When InNi$_6$Ta (space group P4/mmm) is calculated with r2SCAN meta-GGA, the formation energy is -0.2 eV/atom. When PtKO$_6$I (space group P312) (+1.5% biaxial strain in the (11-20) plane) is calculated with r2SCAN meta-GGA, the energy relative to the unstrained cell is 2.152 meV/atom and the mean in-plane stress, positive in tension is 1.461 GPa. We ran HSE06 hybrid DFT on Si$_7$C (space group Pmm2) and found that its calculated smallest direct gap is 0.267 eV. When AlAuSc$_2$ (space group P4/mmm) is calculated with r2SCAN meta-GGA, the resistivity times mean free path, ρλ (in the basal plane) is 17.82 10⁻¹⁶ Ω m² and the resistivity times mean free path, ρλ (along c) is 10.82 10⁻¹⁶ Ω m². When HgZnCuBS$_4$ (space group I$\bar{4}$) is calculated with DFT-LDA, the calculated smallest direct gap is 1.141 eV. When GaAu$_2$AlBa (space group I$\bar{4}$m2) is calculated with DFT (PBEsol), the formation energy is -0.6 eV/atom. When ordered Hf$_{0.2}$Zr$_{0.8}$ (space group Immm) (-1% biaxial strain in the (010) plane) is calculated with PET-MAD-S 1.6 (machine-learned potential) (remark: without LO-TO splitting), the highest zone-center phonon frequency is 181 cm-1. When GaInCdSe$_2$Te$_2$ (space group C2) is calculated with DFT (PBEsol) (remark: doubtful), the mean electronic relative permittivity is 9.060 and the long-wavelength refractive index (mean over directions) is 3.010. When Nb$_2$SrBa$_3$O$_9$ (space group P$\bar{3}$m1) (-3% biaxial strain in the (10-10) plane) is calculated with DFT (PBEsol), the volume is 15 Å³/atom. In experiments on unstrained Nb2SrBa3O9 (P63/mmc), the volume is 16.33 Å³/atom (diffraction). When ordered Ga$_{0.5}$Al$_{0.5}$N (space group P4/mmm) (+3% uniaxial strain along [100]) is calculated with PET-MAD-S 1.6+D3(BJ) (machine-learned potential), the mean lattice thermal conductivity at 300 K is 16.32 W/(m K), the lattice thermal conductivity across the c axis at 300 K is 17.47 W/(m K), the lattice thermal conductivity along the c axis at 300 K is 14.02 W/(m K) and the mean lattice thermal conductivity at 300 K with a single isotope of each element is 16.42 W/(m K). When B19 VPt (space group Pmma) (-1.6% uniaxial strain along [010]) is calculated with MEAM (force field) (remark: without LO-TO splitting), the highest zone-center phonon frequency is 292 cm-1. When AgRb$_3$Te (space group P6$_3$/m) (on the lattice of Cs3AgTe) is calculated with rev-vdW-DF2 (remark: doubtful), the density of states within about 0.2 eV of the Fermi level is 0.418 states/eV per atom. We ran DFT-LDA on Zr3C2 (space group P-3m1) (+1.5% biaxial strain in the (11-20) plane) and found that its volume is 15 Å³/atom. When Hf$_2$S (space group P6$_3$/mmc) (+2.4% uniaxial strain along [11-20]) is calculated with HSE03, the lowest optical phonon at the zone centre (negative if imaginary) is 79.76 cm⁻¹. When hexagonal LiO (space group P6$_3$/mmc) (-1% biaxial strain in the (11-20) plane) is calculated with HSE06+BSE, the binding energy of the lowest direct exciton is 2.548 eV. When Sn$_2$PdBa (space group R$\bar{3}$m) is calculated with MACE-MPA-0 (machine-learned potential), the lowest optical phonon at the zone centre (negative if imaginary) is 61.53 cm⁻¹. When Li$_3$Fr$_2$I$_2$Br$_3$ (space group C2/m) is calculated with PET-MAD-S 1.6+D3(BJ) (machine-learned potential), the bulk modulus is 15 GPa. We ran DFT (PBEsol) on PdRuSi (space group F$\bar{4}$3m) and found that its bulk modulus is 215 GPa. When Ca$_3$MgO$_4$ (space group Cmmm) is calculated with r2SCAN meta-GGA (remark: without LO-TO splitting), the highest zone-center phonon frequency is 538 cm-1. We ran r2SCAN meta-GGA on Cs$_3$Fr$_3$H$_2$Br$_4$ (space group C2/m) and found that its lowest optical phonon at the zone centre (negative if imaginary) is 20.87 cm⁻¹, its mean electronic relative permittivity is 2.623 and its long-wavelength refractive index (mean over directions) is 1.620. When rock-salt SrS (space group Fm$\bar{3}$m) is calculated with vdW-DF3-opt1, the volume is 27 Å³/atom. In the lab, SrS (Fm-3m) shows a volume of 27.26 Å³/atom (diffraction). We ran DD-RSH-CAM on SnCdK$_2$S$_4$ (space group C2) and found that its calculated band gap is 3.8 eV. As measured, SnCdK2S4 (monoclinic) has a band gap of 2.2 eV. We ran DFT (PBEsol) on Ti$_3$Zr$_3$SiAs$_2$ (space group P$\bar{6}$2m) and found that its volume is 17 Å³/atom. When Zn$_3$Cd$_3$SeTe$_5$ (space group P3m1) (at 0.5 GPa) is calculated with HSE06 hybrid DFT (remark: without LO-TO splitting), the highest zone-center phonon frequency is 220 cm-1.